{"compound": "GeHfTe", "space_group": "P4/nmm", "measured": "density 9.88 g/cm³ (tetragonal, X-ray density), a = 3.87, c = 8.5 Å", "method": "PBEsol", "ρ_calc [g/cm^3]": 10.14, "mean NN distance [angstrom]": 2.828, "cell parameter a [angstrom]": 3.842, "unit-cell parameter c [angstrom]": 8.405, "mean Te-site bond distance (CN = 5) [angstrom]": 2.976}
{"compound": "cobalt aluminum germanide (Co2AlGe2)", "space_group": "P-3m1", "method": "r2SCAN", "ρ_calc [g/cm^3]": 7.281, "mean NN distance [angstrom]": 2.375, "cell parameter a [angstrom]": 4.022, "unit-cell parameter c [angstrom]": 4.722, "mean Ge-site bond distance (CN = 11) [angstrom]": 2.630}
{"compound": "magnesium zinc selenide (Mg2Zn3Se5)", "space_group": "I4/mmm", "method": "r2SCAN", "ρ_calc [g/cm^3]": 5.450, "mean NN distance [angstrom]": 2.659, "cell parameter a [angstrom]": 3.805, "unit-cell parameter c [angstrom]": 26.92, "mean Se-site bond distance (CN = 6) [angstrom]": 2.691}
{"compound": "Hf3CN2", "space_group": "Immm", "method": "r2SCAN", "ρ_calc [g/cm^3]": 13.39, "mean NN distance [angstrom]": 2.270, "cell parameter a [angstrom]": 3.230, "b-axis lattice constant [angstrom]": 4.556, "unit-cell parameter c [angstrom]": 9.704, "mean C-site bond distance (CN = 6) [angstrom]": 2.267}
{"compound": "intermetallic SrAl2PtPb", "space_group": "I4mm", "method": "r2SCAN", "ρ_calc [g/cm^3]": 7.870, "mean NN distance [angstrom]": 2.729, "mean Al-site bond distance (CN = 8) [angstrom]": 2.913}
{"compound": "GaAl5N5Sb", "space_group": "P3m1", "method": "r2SCAN", "ρ_calc [g/cm^3]": 4.157, "mean NN distance [angstrom]": 1.959, "cell parameter a [angstrom]": 3.105, "unit-cell parameter c [angstrom]": 18.96, "mean N-site bond distance (CN = 4) [angstrom]": 1.901}
{"compound": "intermetallic Sc3RuGa2Al3", "space_group": "P-62m", "method": "r2SCAN", "ρ_calc [g/cm^3]": 4.789, "mean NN distance [angstrom]": 2.658, "cell parameter a [angstrom]": 6.634, "unit-cell parameter c [angstrom]": 4.151, "mean Ru-site bond distance (CN = 9) [angstrom]": 2.657}
{"compound": "AlB3Bi2P2", "space_group": "Cmm2", "method": "r2SCAN", "ρ_calc [g/cm^3]": 6.200, "mean NN distance [angstrom]": 2.124, "cell parameter a [angstrom]": 6.661, "b-axis lattice constant [angstrom]": 7.507, "unit-cell parameter c [angstrom]": 5.777, "mean Bi-site bond distance (CN = 4) [angstrom]": 2.564}
{"compound": "tin titanium oxide (SnTi2O)", "space_group": "Cmmm", "method": "r2SCAN", "ρ_calc [g/cm^3]": 6.083, "mean NN distance [angstrom]": 2.214, "cell parameter a [angstrom]": 5.574, "b-axis lattice constant [angstrom]": 7.680, "unit-cell parameter c [angstrom]": 2.939, "mean Sn-site bond distance (CN = 2) [angstrom]": 2.787}
{"compound": "intermetallic Cr3ReFe2Al2", "space_group": "Fmmm", "method": "PBEsol", "ρ_calc [g/cm^3]": 8.921, "mean NN distance [angstrom]": 2.443, "cell parameter a [angstrom]": 5.755, "b-axis lattice constant [angstrom]": 7.897, "unit-cell parameter c [angstrom]": 8.321, "mean bond length at the Cr site for 14-fold coordination [angstrom]": 2.651}
{"compound": "TiMo2B4", "space_group": "Immm", "method": "r2SCAN", "ρ_calc [g/cm^3]": 7.059, "mean NN distance [angstrom]": 2.012, "cell parameter a [angstrom]": 3.069, "b-axis lattice constant [angstrom]": 3.163, "unit-cell parameter c [angstrom]": 13.72, "mean Mo-site bond distance (CN = 7) [angstrom]": 2.346}
{"compound": "A15 Nb3Rh", "measured": "a = 5.132 Å (W3O type (cP8), polycrystal, X-ray diffraction)", "method": "PBEsol", "ρ_calc [g/cm^3]": 9.524, "mean NN distance [angstrom]": 2.628, "cell parameter a [angstrom]": 5.105, "mean Rh-site bond distance (CN = 12) [angstrom]": 2.854}